Calculated properties

| compound | space group | case | theory | remark | result | measured |
|---|---|---|---|---|---|---|
| rhombohedral AlGa₃P₂As₂ | R3m, no. 160 | - | r2SCAN+rVV10 | - | maximum zone-centre vibrational frequency of the computational cell 443.7 cm^-1 | - |
| AlB2-type ScB₂ | - | - | PBE | - | density of states N(E) averaged over approximately E_F ± 0.4 eV 0.297 states/eV per atom | - |
| tetragonal WSi₂ | - | - | r²SCAN | - | density of states N(E) averaged over approximately E_F ± 0.2 eV 0.072 states/eV per atom | - |
| rhombohedral Cd₅STe₄ | R3m, no. 160 | - | PBE | - | a-axis length 4.593 angstrom; lattice constant c 56.23 angstrom; calculated density 5.355 g/cc; average nearest-neighbor distance ⟨d_NN⟩ 2.777 angstrom; separation of the closest pair of atoms 2.570 angstrom | - |
| trigonal HfZrSe₂Te₂ | P3m1, no. 156 | neutral hydrogen interstitial (Hᵢ), periodic cell with 24 atoms | TPSS | - | density of states N(E) averaged over approximately E_F ± 0.4 eV 0.261 states/eV per atom | - |
| trigonal SnGe₂SeTe₂ (112̄0) surface | P3m1, no. 156 | thickness t = 4.1 Å | HSE06 | - | theoretical minimum direct band gap 1.210 eV | - |
| triclinic AlIn₅WO₁₂ | P1, no. 1 | - | PBEsol | - | E_f -1.9 eV per atom | - |
| trigonal HfMoSe₄ | P3̄m1, no. 164 | substitutional antimony on the selenium site (Sb_Se) (site 2 of 4), 4.17% Sb substitution | PBE+D3(BJ) | - | density of states N(E) averaged over approximately E_F ± 0.4 eV 0.301 states/eV per atom | - |
| GaAlAsP | Cm | (010) surface, 5.9 Å film | r2SCAN+D4 | - | surface energy σ 1.0 J/m² | - |
| antifluorite Mg2Ge | Fm-3m | (111) surface, 7.3 Å film | PBEsol | - | surface energy σ 0.6 J/m² | - |
| trigonal MgNi₂O₃ (101̄0) surface | P3̄m1, no. 164 | thickness t = 7.7 Å | PW91 | doubtful | work function 4.7 eV | - |
| pyrite-type CuS₂ | - | neutral native sulfur interstitial (Sᵢ), supercell of 24 atoms, under sulfur-rich conditions | PET-OMAD-S (machine-learned potential) | - | formation enthalpy 2.8 eV | - |
| tetragonal Sc₃In₂N₅ | I4/mmm, no. 139 | - | PET-MAD-S 1.6 (machine-learned potential) | - | bulk modulus B_0 191 GPa | - |
| face-centered cubic Ti (110) surface | - | thickness t = 14.3 Å | PBE | - | theoretical energy gap 0.0 eV | bulk Ti (P63/mmc): band gap = 0 eV (a metal, no gap) |
| In₃AlGa₂Se₆ | - | two-dimensional (2D) nanosheet | PBE | - | average nearest-neighbor distance ⟨d_NN⟩ 2.576 angstrom; vertical height h between the lowest and highest atoms 5.136 angstrom; a-axis length 6.819 angstrom; mean separation ⟨d⟩ between gallium and its 4 closest neighbors 2.582 angstrom; mean separation ⟨d⟩ between aluminum and its 4 closest neighbors 2.536 angstrom | - |
| ScInN2 | R-3m | neutral N vacancy (next to 3 In and 3 Sc), 32-atom cell | LDA | - | theoretical largest spacing between adjacent energy levels near the Fermi level 0.637 eV; theoretical gap between the highest occupied and lowest unoccupied levels 0.000 eV | - |
| CsAgF3 | I4/mcm | - | PBEsol | - | density of states N(E) averaged over approximately E_F ± 0.4 eV 0.245 states/eV per atom | - |
| rhombohedral TlAlSSe | R3m, no. 160 | neutral selenium monovacancy (V_Se), 28-atom host supercell, chemical potentials taken from the elemental phases | SevenNet-0 (machine-learned potential) | - | formation enthalpy 0.7 eV | - |
| monoclinic Al₅InP₃As₃ | Pm, no. 6 | - | PBEsol | - | theoretical energy gap 1.2 eV | - |
| FeSi-type RuSi | P213 | Ga substituting for Si, 1 in 16 | PBEsol | - | a-axis length 4.696 angstrom; average nearest-neighbor distance at the 13-coordinate dopant site 2.719 angstrom; relative change in volume per atom 0.497 % | - |
| KAgIn2Se2 | P-3m1 | - | SevenNet-0 (machine-learned potential) | - | E_f -0.6 eV per atom | - |
| LaY3Al4O12 | Im-3m | - | PBEsol | - | E_f -3.3 eV per atom | - |
| tetragonal RuIr | P4/mmm, no. 123 | - | PBE | - | cell volume per atom 14 Å^3/atom | - |
| tetragonal AgAlTe₂ | I4̄2d, no. 122 | - | PET-OMAD-S (machine-learned potential) | - | E_f -0.3 eV per atom | - |